Simulation summary

Task: estimate the r2SCAN+rVV10 result for AlB2-type yttrium diboride.
Answer: energy of formation -0.65 eV/atom

Task: estimate the vdW-DF2 result for AlBr3 (P21/c).
Answer: energy of formation -1.19 eV/atom
Experiment gives it a formation enthalpy of -125.8 kcal/mol, or -1.364 eV/atom (298 K).

Q: What does BLYP give for tetragonal perovskite PTO (remark: it relaxed far from the starting structure)?
A: The energy of formation is -2.44 eV/atom.
When it is measured, the formation enthalpy is -1198.7 kJ/mol (macedonite, 298.15 K).

Task: estimate the PET-OMat (a learned potential that was trained on PBE), at its own relaxed structure and not DFT's result for beta-uranium(VI) oxide (remark: in space group P2_1/m).
Answer: energy of formation -3.00 eV/atom
Experiment gives it a formation enthalpy of -292.6 kcal/mol (β, 298 K, solution calorimetry).

Task: estimate the optB86b-vdW result for rhombohedral cesium iodate (R3m, no. 160).
Answer: energy of formation -1.10 eV/atom
Experiment gives CsIO3 (phase not stated) a formation enthalpy of -526.3 kJ/mol, or -1.091 eV/atom (298 K).

Q: What does OFR2 give for hexagonal Hf$_{5}$Sn$_{3}$ (P6$_{3}$/mcm, no. 193)?
A: The energy of formation is -0.41 eV/atom.

Q: What does B3LYP give for tetragonal Sc$_{2}$Co (I4/mcm, no. 140)?
A: The energy of formation is -0.19 eV/atom.
When it is measured, the formation enthalpy is -80.2 kJ/mol, or -0.277 eV per atom (give or take 0.02, by direct synthesis calorimetry).

Task: estimate the PET-OMat (a learned potential that was trained on PBE), at its own relaxed structure and not DFT's result for L12 YPt3 (Pm-3m).
Answer: energy of formation -1.01 eV/atom
In the lab, YPt3 (Pm-3m) shows a formation enthalpy of -347.6 kJ/mol (direct synthesis calorimetry).

Task: estimate the optB88-vdW result for FeB-type LaSi (Pnma).
Answer: energy of formation -0.72 eV/atom
In the lab, it shows a formation enthalpy of -130 kJ/mol (298 K).

Q: What does PBE give for rock salt uranium monoxide?
A: The energy of formation is -2.23 eV/atom.

Q: What does r2SCAN+U give for cubic copper aluminate (Fd$\bar{3}$m, no. 227)?
A: The energy of formation is -2.62 eV/atom.
As measured, it has a formation enthalpy of -1823 kJ/mol (298 K).

Q: What does HSEsol give for gupeiite (triiron silicide)?
A: The energy of formation is -0.15 eV/atom.
Measurements on it find a formation enthalpy of -80.39 kJ/mol, or -0.2083 eV/atom (298 K, calorimetry by Körber and Oelsen).

Task: estimate the MS2 result for orthorhombic LaAl (Cmcm, no. 63).
Answer: energy of formation -0.44 eV/atom

Q: What does r2SCAN give for Bi2Mo3O12 (P21/c)?
A: The energy of formation is -1.92 eV/atom.

Q: What does RPBE give for RhSi (P21/c)?
A: The energy of formation is -0.78 eV/atom.
Measurements on RhSi (P213) find a formation enthalpy of -122.17 kJ/mol.

Task: estimate the BEEF-vdW, with its ensemble's spread result for monoclinic indium(III) bromide (C2/m, no. 12).
Answer: energy of formation -0.85 eV/atom
Measurements on it find a formation enthalpy of -97.2 kcal/mol (298 K).

Task: estimate the PBEsol result for CeRh3 (Pm-3m).
Answer: energy of formation -0.59 eV/atom

Task: estimate the HSEsol result for orthorhombic CsTmCdTe$_{3}$ (Cmcm, no. 63).
Answer: energy of formation -1.24 eV/atom

Q: What does r2SCAN0 give for stannite CZGSe (I$\bar{4}$2m, no. 121)?
A: The energy of formation is -0.56 eV/atom.

Q: What does rev-vdW-DF2 give for orthorhombic YCu$_{2}$ (Imma, no. 74)?
A: The energy of formation is -0.30 eV/atom.

Task: estimate the r2SCAN+rVV10 result for SrFe2As2 (I4/mmm).
Answer: energy of formation -0.65 eV/atom

Q: What does revPBE+D3 give for orthorhombic dysprosium orthoferrite?
A: The energy of formation is -2.42 eV/atom.
In the lab, it shows a formation enthalpy of -1379 kJ/mol (compiled experimental thermochemistry).

Task: estimate the LAK result for monoclinic chlorate of potash.
Answer: energy of formation -0.83 eV/atom
As measured, it has a formation enthalpy of -397.7 kJ/mol (298.15 K, National Bureau of Standards evaluation of thermochemical measurements).

Task: estimate the rev-vdW-DF2 result for half-Heusler HfPtSn.
Answer: energy of formation -0.96 eV/atom